[PET-MAD-S 1.6+D3(BJ) (machine-learned potential)] ordered Mg₀.₂₅Zn₀.₇₅O [Amm2]: atomic volume = 11.7 Å3/atom
[PET-MAD-S 1.6+D3(BJ) (machine-learned potential)] YScGaN₃ [Pmmm]: wavenumber of the lowest-lying optical phonon at the Brillouin zone centre (negative if imaginary) = -160.1 cm^-1
[vdW-DF-C09] Ru₂CoNiSi₈ [R3m]: density of electronic states g(E) within roughly 0.4 eV on either side of the Fermi level = 0.358 states/eV per atom
[DFT-PBE] tetragonal tungsten silicide, +2% isotropic strain within the (001) plane: lattice strain Δd/d_0 of the (001) planes = -0.637 %
[vdW-DF-cx] AlB2-type NbB2 [P6/mmm], +2.4% biaxial strain in the (0001) plane: density of electronic states g(E) within roughly 0.2 eV on either side of the Fermi level = 0.310 states/eV per atom, mean magnitude of the group velocity on the Fermi surface = 8.431 10⁵ m/s
[DFT (LDA)] H₂CdTiO₄ [Pm]: computed E_g (direct) = 2.450 eV
[DFT-PBE] LaLuAl2O6 [Imm2]: ΔE_f = -3.30 eV/atom
[DFT-PBE] SbAuS₃ [C2/c]: atomic volume = 23.6 Å3/atom
[DFT-PBE] W4Mo3 [C2/m], +1.5% uniaxial strain along [001], other dimensions held: density of electronic states g(E) within roughly 0.2 eV on either side of the Fermi level = 0.533 states/eV per atom
[SevenNet-l3i5+D3(BJ) (machine-learned potential)] CdInGaO4 [R3m] (remark: without LO-TO splitting): ω_max(Γ) = 597 cm^-1
[DFT (r2SCAN)] NaVS₂ [C2/m], biaxially strained by +4.5% in the (001) plane, cell otherwise fixed (remark: doubtful: the cells may be in different spin or electronic states, so their differences needn't come from the stated change): density of electronic states g(E) within roughly 0.4 eV on either side of the Fermi level = 0.447 states/eV per atom, highest spin magnetic moment among all atomic sites = 1.812 μB
[PET-OMat-S+D3(BJ) (machine-learned potential)] HfSSe [P3m1]: wavenumber of the lowest-lying optical phonon at the Brillouin zone centre (negative if imaginary) = 99.66 cm^-1
[DFT-PBE] rock-salt KCl [Fm-3m]: average electron effective mass = 0.45 m₀; vs experiment: electron mass 0.922 m_e (polaron mass, cyclotron resonance)
[DFT-PBEsol] CaPdF₆ [R3̄]: unit-cell edge length a = 5.224 angstrom, c = 14.54 angstrom, crystal density = 3.775 g/cm³, average nearest-neighbour interatomic distance = 1.956 angstrom, smallest first-neighbour distance of fluorine = 1.912 angstrom, distance from fluorine to the furthest atom in its first coordination sphere = 1.912 angstrom; vs experiment: a = 5.19 Å (LiSbF6 type), density 3.81 g/cm³ (LiSbF6 type, X-ray)
[SCAN] Cu₃Ag₃Sn₂ [Pm] (remark: doubtful: it includes the strain energy of another functional's geometry): ΔE_f = 0.16 eV/atom
[MACE-MPA-0 (machine-learned potential)] Ni₂AgCuAl₂ [Amm2]: ΔE_f = -0.13 eV/atom
[PET-OMat-S (machine-learned potential)] TaNbWC3 [P3m1]: wavenumber of the lowest-lying optical phonon at the Brillouin zone centre (negative if imaginary) = 64.35 cm^-1
[PET-OMat-S (machine-learned potential)] γ′-tetranickel nitride: ΔE_f = 0.08 eV/atom
[PW91] Ge₂MoCrTe₆, two-dimensional crystal, uniaxial ΔL/L_0 = +0.5% along the in-plane direction orthogonal to a shortest lattice vector: E_vac − E_CBM = 4.80 eV
[DFT (r2SCAN)] ThPd₂H₂ [P6/mmm], lattice fixed to that of ThNi₂H₂: average nearest-neighbour interatomic distance = 1.898 angstrom, ⟨d_NN⟩ (Pd site, 2-fold coordination) = 1.749 angstrom
[DFT-PBEsol] hcp lanthanum metal, +1.2% uniaxial strain parallel to [112̄0]: unit-cell edge length a = 3.667 angstrom, c = 5.919 angstrom, crystal density = 6.650 g/cm³, avg. transverse strain ε_T = -0.289 %; vs experiment: unstrained La (hexagonal, P63/mmc): density 6.2 g/cm³
[hybrid DFT (HSE06)] MgSiN2 [P3m1], +1.5% biaxial strain in the (0001) plane: computed VBM–CBM gap = 2.56 eV; vs experiment: unstrained MgSiN2 (Pna21): band gap 5.6 eV (X-ray emission and absorption)
[PET-OMAD-S+D3(BJ) (machine-learned potential)] CuInW₂O₈ [P2], +2% uniaxial strain parallel to [001]: atomic volume = 11.4 Å3/atom; vs experiment: unstrained CuInW2O8 (C2/c): volume 11.68 Å³/atom (diffraction)
[DFT-PBEsol] RuPtPdNi [Pmmm] (remark: without LO-TO splitting): ω_max(Γ) = 243 cm^-1
[DFT-PBEsol] TaV₃C₄ [Pm3̄m] (remark: without LO-TO splitting): ω_max(Γ) = 762 cm^-1
[DFT-PBE] Ni₃Fe [P2/m] (remark: doubtful: it includes the strain energy of another functional's geometry): ΔE_f = -0.03 eV/atom
[DFT-PBE] ordered NaTa₀.₅Nb₀.₅O₃ [R3], -1.5% isotropic strain within the (0001) plane (remark: doubtful): directionally averaged hole effective mass (harmonic mean) = 2.536 m₀
[SevenNet-0 (machine-learned potential)] CoNiCuAl₃ [Cmcm] (remark: doubtful: it relaxed to a cell whose proportions differ from the given one's by over 8%): wavenumber of the lowest-lying optical phonon at the Brillouin zone centre (negative if imaginary) = -69.52 cm^-1
[DFT-PBE] MnNi2 [I4/mmm]: density of electronic states g(E) within roughly 0.2 eV on either side of the Fermi level = 0.975 states/eV per atom, mean magnitude of the group velocity on the Fermi surface = 2.941 10⁵ m/s, spin polarization near E_F = -4.90 %, highest spin magnetic moment among all atomic sites = 3.332 μB
[PET-OMAD-S (machine-learned potential)] Au6SnGe [Pmm2]: incompressibility = 126 GPa
[MACE-MPA-0 (machine-learned potential)] HgZn4S3Se2 [R3m]: ΔE_f = -0.62 eV/atom
[DFT-PBE] PbTi2SnS6 [P4/mmm]: density of electronic states g(E) within roughly 0.2 eV on either side of the Fermi level = 0.292 states/eV per atom